Calculated properties

DFT-r2SCAN run on Cd3SnS2Te2 (space group P3m1), at 6 GPa finished: cell parameter a = 4.139 Å, cell parameter along the c axis = 15.22 Å, crystal density = 5.701 g cm⁻³, mean nearest-neighbor separation = 2.596 Å
DFT-r2SCAN run on SnSi3Ge6 (space group Cm), +3.38% shear, axes [010] and [100] finished: lowest zone-center optical phonon frequency (negative if imaginary) = 70.08 cm^-1
MACE-MPA-0 (machine-learned potential) run on LaNbS4 (space group C2/c) finished: lowest zone-center optical phonon frequency (negative if imaginary) = 59.36 cm^-1
mBJ run on NaFeS3 (space group R-3), under biaxial strain of +1% in the (0001) plane finished: calculated VBM–CBM gap = 0.0 eV
DFT-HSE06 run on Sr2MgAu (space group R3m) finished: enthalpy of formation = -0.4 eV/atom
PBEsol+DMFT run on TiPtAg (space group I4mm) finished: largest long-lived d-shell local moment in the paramagnetic state = 0.123 Bohr magnetons, largest instantaneous d-shell magnetic moment = 1.586 Bohr magnetons, ratio of the quasiparticle effective mass to the band mass = 1.143
PBEsol+DMFT run on TiCoCuAl (space group Pmmm) finished: largest long-lived d-shell local moment in the paramagnetic state = 0.210 Bohr magnetons, largest instantaneous d-shell magnetic moment = 1.637 Bohr magnetons, ratio of the quasiparticle effective mass to the band mass = 1.269
DFT-r2SCAN run on MoNAs (space group C2/m) finished: lowest zone-center optical phonon frequency (negative if imaginary) = 95.40 cm^-1
r2SCAN+rVV10 run on beta-MgAgSb finished: calculated VBM–CBM gap = 0.0 eV [experimental value: MgAgSb (I-4c2): band gap = 0.16 eV (estimate from experiment)]
PET-MAD-S 1.6 (machine-learned potential) run on Hg6ZnS2Se5 (space group R3m), +2.25% shear strain between [0001] and [1-100] (remark: without LO-TO splitting) finished: highest optical phonon frequency at Γ = 253 cm^-1
DFT-HSE06 run on Cu2Sb-type MnAlGe (space group P4/nmm), at 5 GPa finished: net spin moment = 1.1 Bohr magnetons per atom [experimental value: MnAlGe (Cu2Sb type, P4/nmm) at ambient pressure: saturation moment per atom = 0.567 μB (spontaneous moment)]
DFT-r2SCAN run on GaAsO4 (space group I41/amd) (remark: doubtful: two programs disagree under PBEsol) finished: ne − no = 0.140
PET-OMAD-S (machine-learned potential) run on PbZn4Te5 (space group Imm2) finished: lowest zone-center optical phonon frequency (negative if imaginary) = 17.83 cm^-1
vdW-DF3-opt2 run on Ba2CdH6 (space group Fm-3m) finished: enthalpy of formation = -0.4 eV/atom
DFT-r2SCAN run on Ag2VPO6 (space group C2/m), +2% biaxial strain in the (010) plane, other dimensions held finished: mean nearest-neighbor separation = 1.717 Å, distance from vanadium to the closest atom in its first coordination shell = 1.622 Å, longest V–neighbour distance in the first coordination sphere = 1.694 Å
DFT-HSE06 run on TaTiFe4 (space group F-43m) (remark: doubtful) finished: net spin moment = 1.4 Bohr magnetons per atom
Stillinger-Weber (force field) run on Hg2Zn5S5Te2 (space group R3m) (remark: without LO-TO splitting) finished: highest optical phonon frequency at Γ = 442 cm^-1
DFT-PBEsol run on Ca2Sn2SiP (space group P4mm) finished: enthalpy of formation = -0.5 eV/atom
DFT-PBEsol run on Ir3Co (space group Pm-3m) finished: lowest zone-center optical phonon frequency (negative if imaginary) = 116.9 cm^-1, dimensionless electron–phonon coupling λel-ph = 0.505, electronic mean free path at T = 300 K = 5.003 nm
DFT-HSE06 run on HfPb2GeO8 (space group Cmmm) finished: calculated VBM–CBM gap = 2.0 eV
DFT-r2SCAN run on Zr2FeRh (space group P4/mmm) finished: cell parameter a = 3.236 Å, cell parameter along the c axis = 6.501 Å, crystal density = 8.320 g cm⁻³, mean nearest-neighbor separation = 2.791 Å
SevenNet-0 (machine-learned potential) run on LiAuP2 (space group C2/m) finished: compression modulus = 31 GPa
DFT-HSE06 run on stannite Cu2HgSiTe4 (space group I-42m) finished: calculated VBM–CBM gap = 0.8 eV
TM run on Be3ZnS2Se2 (space group R3m), under biaxial strain of -4.5% in the (0001) plane finished: volume = 16 Å^3/atom